{"compound": "ordered Si₀.₅Ge₀.₅", "space_group": "R3̄m", "method": "DFT-PBEsol", "volume [Å³ per atom]": 21}
{"compound": "B₄C₃", "space_group": "R3̄m", "method": "PET-OMat-S+D3(BJ) (machine-learned potential)", "volume [Å³ per atom]": 6}
{"compound": "InGaN2", "space_group": "P3m1", "system": "-2% biaxial strain in the (0001) plane", "method": "DFT-PBE", "volume [Å³ per atom]": 14}
{"compound": "B2 RhAl", "space_group": "Pm-3m", "system": "at 6 GPa", "method": "AM05", "volume [Å³ per atom]": 13}
{"compound": "ordered ZnS₀.₅Se₀.₅", "space_group": "P4̄m2", "system": "biaxial ε∥ = +1.5%, (001) plane", "method": "PBE+D3(BJ)", "volume [Å³ per atom]": 21}
{"compound": "tetragonal LaC2", "space_group": "I4/mmm", "method": "DFT (LDA)", "volume [Å³ per atom]": 16, "observed": "volume = 16.95 Å³/atom (diffraction)"}
{"compound": "MgCdZnTe₃", "space_group": "P3m1", "method": "DFT-PBEsol", "volume [Å³ per atom]": 32}
{"compound": "D022 NbPd₃", "method": "PBE+rVV10L", "volume [Å³ per atom]": 15, "observed": "volume = 15.01 Å³/atom (diffraction)"}
{"compound": "ZrCoAs", "space_group": "F-43m", "method": "AM05", "volume [Å³ per atom]": 16}
{"compound": "B2 YAu", "space_group": "Pm3̄m", "method": "AM05", "volume [Å³ per atom]": 22, "observed": "volume = 22.54 Å³/atom (diffraction)"}
{"compound": "rock salt TiN", "system": "+1.6% uniaxial strain parallel to [111]", "method": "GFN1-xTB (tight binding)", "volume [Å³ per atom]": 9, "observed": "unstrained TiN (Fm-3m): volume = 9.49 Å³/atom (diffraction)"}
{"compound": "Sc2YN3", "space_group": "I4/mmm", "method": "PET-OMAD-S (machine-learned potential)", "volume [Å³ per atom]": 12}